First-principles data

Experimentally, K2Ca(CO3)2 (R-3m) has a volume of 13.80 Å³/atom (diffraction). rhombohedral K₂Ca(CO₃)₂ (R-3m) was studied in optB88-vdW, where its volume equals 13.6 Å³/atom.
As measured, K2Au2SnS4 (P-1) has a volume of 26.85 Å³/atom (diffraction). Within rev-vdW-DF2, triclinic K₂Au₂SnS₄ (P-1) is found to have a volume of 26.9 Å³/atom.
Measurements on Cr3Ir (Pm-3n) find a volume of 12.71 Å³/atom (diffraction). Within DFT (LDA), Cr3Ir (Pm-3n) is found to have a volume of 11.8 Å³/atom.
When Be2B (Fm-3m) is measured, the volume is 8.49 Å³/atom (diffraction). Within SCAN, antifluorite Be2B (Fm-3m) is found to have a volume of 7.9 Å³/atom.
Experiment gives Mn2Al3Si3O11(OH)3 (P21/m) a volume of 9.33 Å³/atom (diffraction). sursassite Mn₂Al₃Si₃O₁₁(OH)₃ was studied in vdW-DF-cx, where its volume equals 9.1 Å³/atom.
In the lab, CuP2 (P21/c) shows a volume of 16.14 Å³/atom (diffraction). Within optB88-vdW, CuP2 (P21/c) is found to have a volume of 16.5 Å³/atom.
Experimentally, LaTi2Al20 (Fd-3m) has a volume of 17.52 Å³/atom (298 K, diffraction). cubic LaTi₂Al₂₀ (Fd-3m) was studied in LAK, where its volume equals 17.2 Å³/atom.
perovskite NaOsO₃ was studied in vdW-DF3-opt2, where its volume equals 10.8 Å³/atom.
hexagonal BaV₆O₁₁ (P6₃/mmc) was studied in r2SCANh, where its volume equals 10.8 Å³/atom.
Experiment gives K2Mn(SO4)2·2H2O (P-1) a volume of 11.94 Å³/atom (diffraction). Within HSE06+D3, K2Mn(SO4)2·2H2O (P-1) (remark: D3 may have made this false) is found to have a volume of 11.6 Å³/atom.
As measured, CsPbI2Br (P21/m) has a volume of 48.16 Å³/atom (295 K, diffraction). orthorhombic CsPbI₂Br (Pnma) was studied in MS2, where its volume equals 45.3 Å³/atom.
In the lab, Li2ZrF6 (P-31m) shows a volume of 11.12 Å³/atom (diffraction). trigonal lithium hexafluorozirconate was studied in RPBE, where its volume equals 12.3 Å³/atom.
Within PBE+U, manganese germanium diphosphide chalcopyrite is found to have a volume of 21.9 Å³/atom.
As measured, IrS2 (Pnma) has a volume of 16.54 Å³/atom (diffraction). Within r2SCANh, IrS2 (Pnma) is found to have a volume of 16.6 Å³/atom.
tetragonal EuIrGe₃ (I4mm) was studied in DFT-PBEsol, where its volume equals 19.2 Å³/atom.
monoclinic Li₃NiCoMnO₆ (C2) was studied in BEEF-vdW, where its volume equals 8.7 Å³/atom.
Experimentally, ZrIr (Pm-3m) has a volume of 18.26 Å³/atom (diffraction). CsCl-type ZrIr was studied in AM05, where its volume equals 17.4 Å³/atom.
In the lab, TaNi3 (Pmmn) shows a volume of 12.22 Å³/atom (diffraction). Within rVV10, TaNi3 (P21/m) is found to have a volume of 12.6 Å³/atom.
In the lab, Ag7AsS6 (P213) shows a volume of 20.52 Å³/atom (diffraction). argyrodite-type Ag₇AsS₆ was studied in BEEF-vdW, where its volume equals 22.3 Å³/atom.
Measurements on ZnTe (F-43m) find a volume of 28.22 Å³/atom (diffraction). Within vdW-DF-cx, cubic zinc telluride (F-43m) is found to have a volume of 28.3 Å³/atom.
Measurements on LaOs2 (Fd-3m) find a volume of 19.29 Å³/atom (diffraction). Within AM05, LaOs2 (P63/mmc) is found to have a volume of 18.6 Å³/atom.
In experiments on La3CuGeSe7 (P63), the volume is 25.46 Å³/atom (diffraction). hexagonal La₃CuGeSe₇ (P6₃) was studied in SCAN, where its volume equals 25.7 Å³/atom.
Measurements on HfPd3 (P63/mmc) find a volume of 15.57 Å³/atom (diffraction). Within hybrid DFT (HSE06), D024 HfPd₃ (P6₃/mmc) is found to have a volume of 15.8 Å³/atom.
tetragonal Heusler Rh₂FeSn was studied in DFT-PBEsol, where its volume equals 14.6 Å³/atom.